Crystal, Symmetry, Case, Theory, Remark, Result, measured
Sc3Co2Al4, P-6, "neutral Co-on-Al antisite (11-fold site), 27-atom cell", DFT-HSE06, -, density of states within about 0.4 eV of the Fermi level 0.449 states/eV per atom; spin polarisation near the Fermi level -14.44 %; net spin moment of the cell 3.914 μB; largest spin moment on one atom 1.744 μB, -
PtNi5Al6, Pmmm, "neutral O interstitial, 24-atom cell", r²SCAN+rVV10, -, density of states within about 0.4 eV of the Fermi level 0.355 states/eV per atom, -
As1 Nb1 Rh1, Pnma, -, DFT (LDA), -, density of states within about 0.4 eV of the Fermi level 0.688 states/eV per atom, -
La2 Pd3 Sn4 Ti1, C222, "Pb(Sn) center (site 2 of 3), 1 in 12", r²SCAN+SOC, -, density of states within about 0.4 eV of the Fermi level 0.511 states/eV per atom, -
Al1 Ge2 La1 Ti1, I4̄m2, "Al(La)[0] center, 25-atom cell", DFT-r2SCAN, -, density of states within about 0.4 eV of the Fermi level 0.633 states/eV per atom, -
In1 N3 Zr4, P6₃/mmc, "P(N) center (site 2 of 2), 1 in 18", DFT-r2SCAN, -, density of states within about 0.4 eV of the Fermi level 0.279 states/eV per atom, -
Al8 Cr4 Lu1, I4/mmm, "v(Cr)[0] center, 26-atom cell", BLYP, doubtful, density of states within about 0.4 eV of the Fermi level 0.722 states/eV per atom; spin polarisation near the Fermi level -6.95 %; net spin moment of the cell 2.943 μB; largest spin moment on one atom 1.659 μB, -
Mn1 O8 Sb1 Sn2, Cmmm, -, DFT-HSE06, -, density of states within about 0.4 eV of the Fermi level 0.000 states/eV per atom; largest spin moment on one atom 3.525 μB, -
Al1 Rh1 Ru1 Ti1, F4̄3m, "Ga(Al) center, 1 in 8", DFT-r2SCAN, -, density of states within about 0.4 eV of the Fermi level 0.130 states/eV per atom, -
Al1 Ca2 O4, I4/mmm, "v(O)[0] center (next to 2 Al), 35-atom cell", DFT-PBEsol, -, density of states within about 0.4 eV of the Fermi level 0.589 states/eV per atom, -
F6 K1 Ni1 Rb2, Fm3̄m, -, AM05, -, density of states within about 0.4 eV of the Fermi level 0.293 states/eV per atom; spin polarisation near the Fermi level 88.92 %; largest spin moment on one atom 0.752 μB, -
rock-salt scandium phosphide, -, "v(Sc)[0] center, 32-atom cell", DFT-PBEsol, -, density of states within about 0.4 eV of the Fermi level 0.249 states/eV per atom, -
Au8 Ca3 Sn3, P1̄, "v(Ca)[0] center (next to 12 Au and 4 Sn), 28-atom cell", DFT-PBEsol, -, density of states within about 0.4 eV of the Fermi level 0.384 states/eV per atom, -
famatinite-type Cu₃SbSe₄, -, -, r²SCAN+D4+SOC, -, density of states within about 0.4 eV of the Fermi level 0.324 states/eV per atom, -
L12 CrPt₃, Pm3̄m, "Li(Cr) center, 1 in 8", DFT-HSE06, -, density of states within about 0.4 eV of the Fermi level 0.752 states/eV per atom; spin polarisation near the Fermi level 25.67 %; net spin moment of the cell 22.8 μB; largest spin moment on one atom 3.401 μB, -
ordered Zr₀.₅Ti₀.₅N, P4mm, "Sn(Ti) center (site 2 of 4), 12.5% Sn", OFR2, -, density of states within about 0.4 eV of the Fermi level 0.428 states/eV per atom, -
TiAu2, I4/mmm, "Rh substituting for Ti, 1 in 9", MS0, -, density of states within about 0.4 eV of the Fermi level 0.523 states/eV per atom; spin polarisation near the Fermi level 22.65 %; largest spin moment on one atom 0.820 μB, -
Mo3 Se2 Te6 Ti1, P3m1, -, rVV10, -, density of states within about 0.4 eV of the Fermi level 0.327 states/eV per atom, -
Fe5 Hf6 Ni1, Immm, -, AM05, -, density of states within about 0.4 eV of the Fermi level 0.712 states/eV per atom, -
Cu1 Ge2 In1 O6, R3, "Sb(Ge) center (site 1 of 2), 1 in 8", SOGGA, -, density of states within about 0.4 eV of the Fermi level 0.283 states/eV per atom, -
Al1 Au1 Lu1, P31m, "Y(Lu) center, 1 in 9", BEEF-vdW, -, density of states within about 0.4 eV of the Fermi level 0.494 states/eV per atom, -
β-Ti3Au, Pm-3n, "Ir substituting for Au, 1 in 8", DFT-HSE06, -, density of states within about 0.4 eV of the Fermi level 0.730 states/eV per atom, -
Hf3Cu4Si2, P-62m, "Ag substituting for Cu (12-fold site), 1 in 12", DFT-PBEsol, -, density of states within about 0.4 eV of the Fermi level 0.341 states/eV per atom, -
Al9 Mo2 Ni1, P1, -, MS-B86bl, -, density of states within about 0.4 eV of the Fermi level 0.452 states/eV per atom, -
Bi2 In3 La1, C2/c, -, WC, -, density of states within about 0.4 eV of the Fermi level 0.546 states/eV per atom, -
Ca2LaPt2, I4/mmm, -, DFT-HSE06, -, density of states within about 0.4 eV of the Fermi level 0.490 states/eV per atom, -
Ce1 Cu1 Ge1, P6₃/mmc, -, PBEsol+SOC, -, "density of states within about 0.4 eV of the Fermi level 2.704 states/eV per atom; largest spin moment on one atom 0.670 μB; largest orbital moment on one atom, in size 0.476 μB", "ordered moment 1.11 μB (for Ce, 1.5 K, neutron powder diffraction)"
Ca3 Ge3 Pt2, P2₁/m, -, DFT-r2SCAN, -, density of states within about 0.4 eV of the Fermi level 0.468 states/eV per atom, -
Cu2 La2 O5, Pbam, "Hf(Cu) center, 1 in 8", OFR2, -, density of states within about 0.4 eV of the Fermi level 0.208 states/eV per atom, -
HfTaSnS6, P3m1, "I substituting for S (site 3 of 6), 1 in 24", HISS, -, density of states within about 0.4 eV of the Fermi level 0.265 states/eV per atom, -
TiCrC, P-62m, "P substituting for C (9-fold site), 1 in 9", DFT-r2SCAN, -, density of states within about 0.4 eV of the Fermi level 0.435 states/eV per atom; spin polarisation near the Fermi level -58.08 %; net spin moment of the cell 10.47 μB; largest spin moment on one atom 1.531 μB, -
Ba2Pd4ZnIn3, C222, "neutral Ba vacancy, 30-atom cell", optB88-vdW, -, density of states within about 0.4 eV of the Fermi level 0.498 states/eV per atom, -